First-principles data

According to PBEsol, the Y-Ni-Au-Zn compound YNiAuZn in R3m (fixed YNiCuZn cell) has a DOS near E_F (about ±0.2 eV) of 0.518 states/eV per atom and an avg. Fermi velocity v_F of 5.426 10⁵ m/s. According to PBEsol, the strontium scandium zirconium oxide SrSc2ZrO6 in P-3m1 has an incompressibility of 150 GPa. According to HSE06, Ba2SrTiSn2O9 in P-3m1 has a heat of formation of -2.58 eV/atom. According to r2SCAN, Zn4S2SeTe in Pm (-0.8% [100] uniaxial strain) has a cell volume per atom of 22.4 Å^3/atom. At the GFN1-xTB (tight binding) level, Al4NPAs2 in Pm (remark: without LO-TO splitting) shows a maximum zone-center phonon frequency (no LO-TO splitting) of 479 cm⁻¹. According to LDA, the Ca-Ir-Al compound CaIr2Al3 in P4/mmm has a DOS near E_F (about ±0.2 eV) of 0.268 states/eV per atom. According to r2SCAN, ZnGaAsO in Pca2_1 has a heat of formation of -0.91 eV/atom. At the HLE16 level, Ca4N2HI in R-3m shows an effective mass of electrons of 1.28 mₑ. At the optB88-vdW level, the aluminum bismuth oxide AlBiO2 in C2/m shows a DOS near E_F (about ±0.4 eV) of 0.143 states/eV per atom. According to r2SCAN, In4AlSb3As2 in Imm2 (fixed Ga4AlSb3As2 cell) (remark: without LO-TO splitting) has a maximum zone-center phonon frequency (no LO-TO splitting) of 389 cm⁻¹. According to rigid-ion Morse (force field), MgGeO3 (magnesium metagermanate) in R32 has a cell volume per atom of 9.8 Å^3/atom. Experiment gives MgGeO3 (C2/c) a volume of 10.88 Å³/atom (293 K, diffraction). At the MACE-MPA-0 (machine-learned potential) level, Ga5N3O3 in Pmm2 shows a shear modulus (VRH average) of 42.11 GPa, a Hill Young's modulus E_H of 110.2 GPa, a maximum zone-centre vibrational frequency of the computational cell of 779.2 cm⁻¹, a Poisson's ratio from the Hill-averaged bulk and shear moduli of 0.309, a polycrystalline longitudinal sound velocity of 5.428 km/s and a speed of sound (shear waves, polycrystal) of 2.853 km/s.